Calculated properties

| crystal | symmetry | case | functional | remark | result | experiment |
|---|---|---|---|---|---|---|
| Al2Sc3N5 | C2/m | -4.5% (100) biaxial strain | revTPSS | - | calculated bandgap energy 0.2 eV | - |
| BiSnPdAu | P3m1 | - | PBEsol | doubtful | average band velocity magnitude at EF 8.932 10⁵ m/s | - |
| Ba2TiTaO6 | P4/mmm | - | LDA | - | volume 13 A^3/atom | - |
| Hf7Sr | Pmm2 | +0.75% (001) biaxial strain | PBEsol | - | d_max from Hf to its first coordination shell 3.353 Å; out-of-plane strain ε⊥ for the (001) orientation -0.543 % | - |
| NiRu3Li4O8 | R-3m | - | PET-OMat-S (machine-learned potential) | - | softest optical mode frequency at q = 0 (negative if unstable) -130.0 1/cm | - |
| Fe2SrP4O14 | P-1 | ferromagnetic (001) planes stacked antiferromagnetically | r2SCAN | - | calculated minimum direct band gap 1.920 eV | - |
| Zn2HfSiO6 | R3 | at 4 GPa | rev-vdW-DF2 | doubtful | mh* (harmonic average over directions) 2.825 m_e | - |
| YSc2Al2N5 | R3m | R3m order with 30% unlike pairs | PBEsol | - | energy per atom referenced to the R3m-ordered phase with 20% unlike pairs -3.995 meV/atom | - |
| In2TeSe | - | two-dimensional structure, uniaxially strained in-plane by +1%, normal to a shortest lattice vector | r2SCAN | - | calculated minimum direct band gap 1.543 eV | - |
| PtSe | Fm-3m | - | r2SCAN | - | elastic constant C44 18.17 GPa; Poisson's ratio (Voigt–Reuss–Hill average) 0.379 | - |
| VNbTa2O10 | Pm | +2% (100) biaxial strain, out-of-plane dimension fixed | r2SCAN | doubtful | mh* (harmonic average over directions) 2.731 m_e | - |
| ZrPI | - | two-dimensional structure, both in-plane lattice constants changed by +2% | PET-MAD-S 1.6 (machine-learned potential) | without LO-TO splitting | highest phonon wavenumber at q = 0 (without LO–TO splitting) 294 1/cm | - |
| NbZrO4 | P-4m2 | - | LAK | - | near-Fermi-level density of states (DOS, window half-width ≈ 0.2 eV) 0.661 states/eV per atom | - |
| Sn2Ge2Se5S3 | - | two-dimensional structure, both in-plane lattice constants changed by +1.2% | LDA | doubtful | electron affinity (EA) 6.0 eV | - |
| AlNiY3S7 | P63 | spin polarization neglected | LDA | - | calculated bandgap energy 0.0 eV | - |
| AuNiMn2Sb2 | R3m | +1% (0001) biaxial strain | PET-OMat-S (machine-learned potential) | - | E_strained − E_unstrained 1.608 meV/atom; mean biaxial stress (tension positive) 1.319 GPa | - |
| L12 FePd3 | Pm-3m | - | MACE-MPA-0 (machine-learned potential) | - | G_Hill 80.30 GPa; Hill-averaged Young's modulus 208.4 GPa; elastic constant C11 237.5 GPa; elastic constant C12 138.3 GPa; elastic constant C44 110.9 GPa; Poisson's ratio (Voigt–Reuss–Hill average) 0.297 | C11 = 206 GPa (L12 ordered (Cu3Au type), 80 K), C44 = 90 GPa (L12 ordered (Cu3Au type), 80 K) |
| MoW3S7Te | - | two-dimensional structure, both in-plane lattice constants changed by -2.4% | revTPSS | - | mh* (harmonic average over directions) 7.212 m_e | - |
| rhombohedral Sb2Se3 | - | - | PBE+D3(BJ) | - | G_Hill 26.40 GPa; Hill-averaged Young's modulus 65.12 GPa; elastic constant C11 93.91 GPa; elastic constant C12 24.82 GPa; elastic constant C13 25.01 GPa; elastic constant C33 47.46 GPa | - |
| HgNa2O2 | I4/mmm | +2.4% (001) biaxial strain | LDA | - | E_strained − E_unstrained 5.736 meV/atom; mean biaxial stress (tension positive) 2.541 GPa | - |
| ScGaInN3 | I4mm | lattice fixed to that of InGaAlN3 | PBE | - | mean distance to the closest neighbouring atom 2.070 Å; average distance from the Sc site to its 5 nearest neighbors 2.129 Å | - |
| AlYO3 | I4/mcm | - | revPBE | doubtful: it includes the strain energy of another functional's geometry | formation energy from the elements -3.1 eV per atom | AlYO3 (perovskite, Pnma): formation enthalpy = -1813.4 kJ/mol (298 K) |
| TiZrBa2O6 | Pmm2 | under uniaxial strain of +0.8% in the [100] direction | PBEsol | doubtful | mh* (harmonic average over directions) 1.216 m_e | - |
| Ti2BiKO6 | Fm-3m | lattice fixed to that of KBiHf2O6 | PBE | - | effective mass of electrons 0.31 m_e | - |
| Zn2SSe | P3m1 | - | PBEsol0 | - | calculated minimum direct band gap 3.047 eV | - |
| Si6CGe5 | P3m1 | - | PBEsol | - | near-Fermi-level density of states (DOS, window half-width ≈ 0.4 eV) 0.088 states/eV per atom | - |
| BaSrZr2O6 | Cmcm | +1.6% biaxial strain in the (001) plane | PBE | doubtful | mh* (harmonic average over directions) 2.150 m_e | - |
| TiTa5C6 | C2/m | - | PBEsol | - | volume 11 A^3/atom | - |
| Pb8S2Se3Te3 | Pmm2 | - | LDA | - | volume 29 A^3/atom | - |
| Ir8Nb3Ti | P-4m2 | - | LAK | doubtful: it includes the strain energy of another functional's geometry | formation energy from the elements -0.3 eV per atom | - |
| hexagonal CdS | - | +1.2% (0001) biaxial strain | PET-MAD-S 1.6+D3(BJ) (machine-learned potential) | - | volume 25 A^3/atom | unstrained CdS (P63mc): volume = 25.12 Å³/atom (diffraction) |
| InTlK2 | F-43m | - | AM05 | - | near-Fermi-level density of states (DOS, window half-width ≈ 0.2 eV) 0.206 states/eV per atom; average band velocity magnitude at EF 6.042 10⁵ m/s | - |